## Ge2SnTiO6 in P4/mmm, #123
SevenNet-0 (machine-learned potential) results
volume: 12.5 Å^3/atom

## SnGe in P63mc, #186, ε_[0001] = +2.4%, uniaxial
PBEsol results
minimum optical phonon frequency ω_min at the Γ point (imaginary modes negative): 39.26 cm-1

## NaLaSn2O6 in P4/mmm, at 12 GPa
revPBE+U results
polycrystalline shear modulus in the Voigt-Reuss-Hill approximation: 82.75 GPa
isotropic Young's modulus in the Voigt–Reuss–Hill (VRH) scheme: 217.3 GPa
second-order elastic constant C11: 353.6 GPa
second-order elastic constant C12: 98.84 GPa
second-order elastic constant C13: 123.5 GPa

## SnSiO4 in Pmma, #51, at p = 1.5 GPa
GLLB-SC results
remark: doubtful
hole effective mass (harmonic mean over directions): 1.650 mₑ

## InGaAl8Sb10 in Cm, #8
PBE results
ΔHf: -0.15 eV atom⁻¹

## MgCd3S2Se2 in Amm2, #38, -1.2% equibiaxial strain in (010)
r²SCAN results
effective mass of electrons: 0.16 mₑ

## Cr3V2N5 in R-3m, #166, at p = 15 GPa
MS2 results
remark: doubtful
mean density of states in a window of roughly ±0.2 eV centred on EF: 0.248 states/eV per atom
DOS spin polarization near EF: -96.25 %
largest on-site spin moment: 2.478 μB

## CdSnSb2 in R3m, -0.75% uniaxial strain along [1-100]
LDA results
volume: 33.3 Å^3/atom

## SiPb in P63mc
r²SCAN results
remark: doubtful: it includes the strain energy of another functional's geometry
ΔHf: 0.47 eV atom⁻¹

## simple cubic Sn
LDA results
mean density of states in a window of roughly ±0.2 eV centred on EF: 0.551 states/eV per atom

## La2ReO5 in I4/m, #87, ε_[110] = -0.5%, uniaxial
PBEsol results
length of lattice vector c: 5.970 Å
mass density: 7.678 g/cm³
avg. NN distance rNN: 2.102 Å
shortest O nearest-neighbour distance: 1.929 Å
distance from oxygen to the furthest atom in its first coordination sphere: 2.393 Å
mean transverse strain ε_trans: 0.171 %

## ZnTe in P63mc, +0.75% uniaxial strain along [11-20]
MACE-MPA-0 (machine-learned potential) results
volume: 30.0 Å^3/atom
measured: unstrained ZnTe (F-43m): volume = 28.08 Å³/atom (diffraction)

## Ge2SSe in Pmn21
rev-vdW-DF2 results
calculated band gap: 0.78 eV
measured: Ge2SSe (alloy, Pnma): band gap = 1.38 eV (polarised absorption and photoreflectance)

## delta-WN in P-6m2, #187, -2.25% (0001) biaxial strain, out-of-plane dimension fixed
r²SCAN results
minimum optical phonon frequency ω_min at the Γ point (imaginary modes negative): 506.8 cm-1

## Al3AsSb2 in Imm2
PET-MAD-S 1.6 (machine-learned potential) results
remark: without LO-TO splitting
highest-frequency Γ mode without LO–TO splitting: 337 cm-1

## RuCoCdAl in P4mm
optB88-vdW results
mean density of states in a window of roughly ±0.2 eV centred on EF: 1.056 states/eV per atom
Fermi-surface average of vF: 2.764 10⁵ m/s
DOS spin polarization near EF: -44.11 %
largest on-site spin moment: 0.772 μB